First-principles data

rhombohedral ordered SnSe0.5Te0.5 (R-3m, no. 166) (lattice fixed to that of Pb2SeTe) was studied in LDA, where its calculated bandgap equals 0.00 eV.
Within LDA, tetragonal zirconium monosulfide (ZrS) (P4/nmm, no. 129) (ε_biax = +1% in the (001) plane) (remark: doubtful) is found to have an average electron speed at the Fermi level of 5.474 10⁵ m/s.
Ca6SnPbNF (F-43m) was studied in r2SCAN, where its volume per atom equals 23.6 Å³ per atom.
hexagonal YZn2Al3 (P6/mmm, no. 191) was studied in LDA, where its DOS near E_F (about ±0.2 eV) equals 0.389 states/eV per atom.
Within mBJ, tetragonal ordered Ga0.5Al0.5N (P-4m2, no. 115) is found to have a calculated bandgap of 3.83 eV.
Within MACE-MPA-0 (machine-learned potential), Ag2ZnSiS2TeSe (Cm) is found to have a bulk modulus B_0 of 46 GPa.
Within PBEsol, orthorhombic bismuth phosphate (BiPO4) (Cmcm, no. 63) (8 GPa) is found to have a calculated smallest direct gap of 4.220 eV.
Within r2SCAN, SrIr2P2 (P3221) is found to have a lattice parameter a of 6.730 Å, a c lattice constant of 7.109 Å, a crystal density of 9.541 g cm⁻³ and a ⟨d_NN⟩ of 2.445 Å.
Cd2MnS3 (P63mc) was studied in r2SCAN (remark: not the ground state), where its highest spin moment of any atom equals 4.435 Bohr magnetons.
Within r2SCAN, tetragonal Nb2Co (I4/mcm, no. 140) (ε_biax = +1.5% in the (110) plane) is found to have a volume per atom of 15.6 Å³ per atom.
Within r2SCAN, tetragonal Au2Cu (I4/mmm, no. 139) is found to have a lattice parameter a of 2.839 Å, a c lattice constant of 11.59 Å, a crystal density of 16.27 g cm⁻³ and a ⟨d_NN⟩ of 2.689 Å.
half-Heusler HfIrSb was studied in LDA, where its frequency of the lowest Γ-point optical mode (negative values denote imaginary frequencies) equals 165.8 cm⁻¹.
Within r2SCAN, rhombohedral ordered Mg0.5Zn0.5O (R-3m, no. 166) is found to have a volume per atom of 9.5 Å³ per atom.
Experiment gives ZnSnAs2 (I-42d) a band gap of 0.7 eV. Within LDA, chalcopyrite zinc tin arsenide (remark: doubtful: the gap is so narrow that the bands may be crossed or inverted) is found to have a calculated smallest direct gap of 0.054 eV.
monoclinic TaPt5 (C2/m, no. 12) was studied in EAM (force field), where its frequency of the lowest Γ-point optical mode (negative values denote imaginary frequencies) equals 69.24 cm⁻¹.
hexagonal ordered Mg0.75Cd0.25O (P-6m2, no. 187) was studied in r2SCAN, where its calculated bandgap equals 2.14 eV.
monoclinic Ba2Ca2Zn2Bi3As (Cm, no. 8) was studied in MACE-MPA-0+D3(BJ) (machine-learned potential), where its arithmetic mean of the Voigt and Reuss shear moduli equals 17.22 GPa, its E_VRH equals 44.80 GPa, its largest normal-mode wavenumber at the simulation cell's Brillouin-zone center equals 213.3 cm⁻¹, its energy relative to the composition-weighted average of BaCaZnBi2 and BaCaZnAs2 in their Cmc21 forms equals 36 meV atom⁻¹, its Hill-averaged Poisson ratio equals 0.301 and its isotropic aggregate V_P equals 3.065 km/s.
Within PBEsol, trigonal NaLi2LaBi2 (P-3m1, no. 164) is found to have a frequency of the lowest Γ-point optical mode (negative values denote imaginary frequencies) of 66.93 cm⁻¹, an average lattice thermal conductivity at room temperature of 3.218 W m-1 K-1, a basal-plane (⊥ c) lattice thermal conductivity at room temperature of 3.672 W m-1 K-1, a κ_L,c(300 K) of 2.311 W m-1 K-1 and a direction-averaged lattice contribution to the thermal conductivity at room temperature with every element isotopically pure of 3.238 W m-1 K-1.
When CrSi2 (P6222) is measured, the highest zone-centre phonon is 456 cm⁻¹ (the highest Raman-active mode, at 295 K, by Raman spectroscopy, on a single crystal). orthorhombic chromium disilicide (CrSi2) (Fddd, no. 70) (ε_biax = +2% in the (001) plane) was studied in GAM (remark: without LO-TO splitting), where its top zone-centre optical mode equals 569 cm⁻¹.
monoclinic ordered Ga2Se2.5S0.5 (Cm, no. 8) was studied in Hartree-Fock, where its arithmetic mean of the Voigt and Reuss shear moduli equals 17.07 GPa, its E_VRH equals 40.07 GPa, its largest normal-mode wavenumber at the simulation cell's Brillouin-zone center equals 376.1 cm⁻¹, its energy relative to the composition-weighted average of Ga2S3 and Ga2Se3 in their Cm forms equals 5.070 meV atom⁻¹, its Hill-averaged Poisson ratio equals 0.174 and its isotropic aggregate V_P equals 3.338 km/s.
monoclinic K2GaYO4 (P2/m, no. 10) was studied in r²SCAN+rVV10, where its conduction-band effective mass equals 0.35 m0.
Within MACE-MPA-0 (machine-learned potential), tetragonal Cu2GaFeTe4 (I-4, no. 82) is found to have a C44 of 27.75 GPa, a Hill-averaged Poisson ratio of 0.319, an isotropic aggregate V_P of 3.689 km/s, a shear sound speed (polycrystalline) of 1.903 km/s and a θ_D from the mean sound velocity of 209.7 K.
Within r2SCAN, In2AlPSb2 (I-4m2) is found to have a conduction-band effective mass of 0.06 m0.
orthorhombic SrAg2GaGe (Imm2, no. 44) was studied in HSE06, where its bulk modulus B_0 equals 58 GPa.